DFT results

compound, symmetry, case, observed, method, remark, result
TaPtSe2Te2, P-3m1, -, -, rVV10, without LO-TO splitting, top zone-centre optical mode 215 cm^-1
PbHfO3, P4mm, -, -, r2SCAN, doubtful, harmonic mean of the directional hole effective masses 0.589 mₑ
PbGe2Se3, P21/m, -, -, LDA, doubtful: it includes the strain energy of another functional's geometry, formation energy from the elements -0.3 eV per atom
ZrS2I2, P-1, +0.5% biaxial strain in the (001) plane, -, r2SCAN+D3(BJ), -, V/N 31 A^3/atom
Hf3Ir2PdZnIn2, Amm2, -, -, r2SCAN, -, electronic density of states near the Fermi level (within about 0.2 eV) 0.536 states/eV per atom
InScZnO4, R3m, -, -, MACE-MPA-0+D3(BJ) (machine-learned potential), -, isotropic shear modulus μ (Hill approximation) 49.05 GPa; Young's modulus (Voigt–Reuss–Hill average) 131.6 GPa; stiffness matrix element C11 225.1 GPa; stiffness matrix element C12 138.8 GPa; stiffness matrix element C13 83.70 GPa; stiffness matrix element C33 201.8 GPa
Pb6SnSTe6, R3m, -, -, HSE06, -, calculated minimum direct energy gap 0.884 eV
Pb2FeTaO6, P4/mmm, -2.4% biaxial strain in the (110) plane, -, r2SCAN, not the ground state, a 3.977 Å; length of lattice vector c 7.909 Å; crystal density 9.930 g/cm3; mean nearest-neighbour distance 2.105 Å; shortest Fe nearest-neighbour distance 1.988 Å; maximum first-shell bond length around iron 2.004 Å
CsRbCd2Bi2, P4mm, on the lattice of CsRbMg2Bi2, -, PET-MAD-S 1.6 (machine-learned potential), -, K0 17 GPa
ScAlPAs, Cm, -, -, r2SCAN, -, calculated minimum direct energy gap 0.415 eV
TiCr2AlC2, P63/mmc, +1% uniaxial strain along [0001], -, PBEsol, -, electronic density of states near the Fermi level (within about 0.4 eV) 0.675 states/eV per atom; spin polarization around the Fermi energy 13.56 %; largest atomic spin magnetic moment 0.611 μB; strain energy 1.084 meV atom⁻¹; σ_uniaxial (tensile > 0) 3.041 GPa
Ta3W2, I4/mmm, -, "Ta0.6W0.4 (alloy, Im-3m): bulk modulus = 237.9 GPa (298 K, ultrasonic pulse superposition)", EAM (force field), -, K0 229 GPa
Ba3Sr5Ti8O24, P4/mmm, "+3% biaxial strain in the (110) plane, other dimensions held", -, r2SCAN, -, strain energy 24.20 meV atom⁻¹; average in-plane stress (σxx + σyy)/2 (tensile > 0) 9.981 GPa
ZrTiTe4, P2/m, +1% uniaxial strain along [001], -, rev-vdW-DF2, -, V/N 28 A^3/atom
BaSrScRuO6, F-43m, -, -, r2SCAN+rVV10, not the ground state, V/N 13 A^3/atom
TiGeSe4O12, P-1, -, -, r2SCAN, doubtful, harmonic mean of the directional hole effective masses 2.994 mₑ
HfNi7, P-6m2, -, -, HSE06, doubtful: the cell isn't fully relaxed, formation energy from the elements -0.1 eV per atom
MnIr4Al5, P4/mmm, -, -, r2SCAN, -, calculated band-gap energy 0.0 eV
SrCaFeGeO6, F-43m, -, -, r2SCAN, -, crystal density 5.327 g/cm3; mean nearest-neighbour distance 2.048 Å; a 7.601 Å; average nearest-neighbor distance at the 6-coordinate Ge site 1.885 Å
WSe2, P-6m2, +3% biaxial strain in the (0001) plane, unstrained WSe2 (P63/mmc): volume = 20.15 Å³/atom (diffraction), r2SCAN+D3(BJ), -, V/N 22 A^3/atom
MgCd3Se2Te2, P3m1, -, -, r2SCANh, -, calculated band-gap energy 1.5 eV
UNiP2, P4/nmm, "+1.5% biaxial strain in the (001) plane, other dimensions held", -, PBEsol+SOC, -, magnetic moment per atom 0.2 μ_B/atom
MgCdZnSe3, P63mc, -, -, GLLB-SC, -, effective mass of electrons 0.14 mₑ
RbTaP2O8, C2/m, "+1.5% uniaxial strain along [001], other dimensions held", -, PBEsol, doubtful, effective mass of electrons 1.19 mₑ
Mg2TiNbIr2Zn2, P-4m2, -, -, r2SCAN, -, V/N 15 A^3/atom
HgMg2S2Se, P3m1, -, -, r2SCAN, -, isotropic shear modulus μ (Hill approximation) 17.59 GPa; Young's modulus (Voigt–Reuss–Hill average) 47.73 GPa; stiffness matrix element C11 84.60 GPa; stiffness matrix element C12 43.21 GPa; stiffness matrix element C13 38.21 GPa
MnGa2Se4, I-4, spins up-up-down-down, -, r2SCAN, -, magnetic moment per atom 0.0 μ_B/atom
PbMg2Cl6, P-31m, +1.12% shear strain between [1-100] and [11-20], -, PBEsol, -, median photon energy of the optical transitions 8.491 eV; strain energy 0.161 meV atom⁻¹; shearing stress 0.181 GPa
ordered Cs0.5K1.5S, Fmmm, -, -, MACE-MPA-0 (machine-learned potential), -, formation energy from the elements -1.0 eV per atom
Ca2TeSeS2, Pm, on the lattice of Ba2TeSeS2, -, optB88-vdW, -, calculated minimum direct energy gap 1.167 eV
In3AlGaPAs4, C2, -4.5% biaxial strain in the (100) plane, -, PBEsol, -, V/N 24 A^3/atom
Ta2Mn3Al, P4/mmm, -, -, PBEsol+DMFT, -, largest persistent d-electron local moment in the paramagnet 0.761 μB; largest instantaneous d-electron local moment 2.011 μB; quasi-particle mass in units of the bare band mass 1.693